Calculated properties

Task: estimate the PBEsol+DMFT result for TiVN2 (space group R-3m).
Answer: maximum long-time d-shell magnetic moment in the paramagnetic phase 0.706 μ_B, max. instantaneous d moment 1.916 μ_B and m*/m_band 1.757

Task: estimate the HSE06+D3(BJ) result for C2N2O6S2 (space group C2/c).
Answer: calculated smallest valence-to-conduction band gap at the same k-point 5.387 eV

Task: estimate the DFT-r2SCAN result for Fe2MnB2 (space group P4/mbm) (remark: doubtful).
Answer: atomic volume 9 Å^3/atom

Q: What does SOGGA give for Ti5Pt3Ni2Ge5 (space group C2) (under 5 GPa pressure)?
A: The calculated smallest valence-to-conduction band gap at the same k-point is 0.867 eV.

Q: What does DFT-HSE06 give for LaAu7O12 (space group Im-3) (in the LaCu7O12 lattice)?
A: The N(E) within ~0.4 eV of E_F is 0.154 states/eV per atom.

Q: What does DFT-PBEsol give for GdNiO2 (space group P4/mmm) (at 8 GPa)?
A: The magnetic moment is 1.7 μ_B/atom.

Task: estimate the AM05 result for Si5S6 (space group C2/m).
Answer: calculated band gap 0.0 eV

Task: estimate the DFT-r2SCAN result for ZrSi (space group Cmmm).
Answer: atomic volume 18 Å^3/atom
When ZrSi (Cmcm) is measured, the volume is 17.49 Å³/atom (diffraction).

Task: estimate the DFT-HSE06 result for Sc6AlGaO (space group I-4m2).
Answer: calculated band gap 0.0 eV

Q: What does SOGGA11 give for Zr3GeP (space group Cmcm)?
A: The N(E) within ~0.2 eV of E_F is 0.670 states/eV per atom.

Task: estimate the DFT-PBEsol result for V2InC (space group P6_3/mmc).
Answer: N(E) within ~0.2 eV of E_F 0.621 states/eV per atom

Task: estimate the optB86b-vdW result for Ce2AsCl2I (space group P4mm) (uniaxial strain ε = +2% along [001]).
Answer: N(E) within ~0.2 eV of E_F 2.422 states/eV per atom, degree of spin polarisation around E_F 96.15 % and highest spin moment of any atom 1.013 μ_B

Q: What does DFT-HSE06 give for Sr2IrNi (space group R3m)?
A: The N(E) within ~0.2 eV of E_F is 0.550 states/eV per atom and the average v_F is 5.453 10⁵ m/s.

Q: What does DFT-PBEsol give for TaRu (space group P4/mmm) (under 4 GPa pressure)?
A: The atomic volume is 15 Å^3/atom.
As measured, TaRu (P4/mmm) at ambient pressure has a volume of 15.37 Å³/atom (diffraction).

Q: What does DFT-HSE06 give for InGa2BSb4 (space group R3m) (under 1 GPa pressure)?
A: The calculated band gap is 0.0 eV.

Q: What does rev-vdW-DF2 give for Ni5AlSe2 (space group I4/mmm)?
A: The formation energy is -0.4 eV per atom.